CoSb2O4 (P42/mbc): theory against experiment

Lattice constant a: calculated: PBE 8.61 Å; PBE+U 8.571 Å | experiment: 8.49 Å (Pb3O4 type); 8.493 Å (300 K, neutron powder diffraction)
Lattice constant c: calculated: PBE 5.943 Å; PBE+U 6.106 Å | experiment: 5.924 Å (300 K, neutron powder diffraction); 5.92 Å (PbPb2O4 type); 5.91 Å (Pb3O4 type)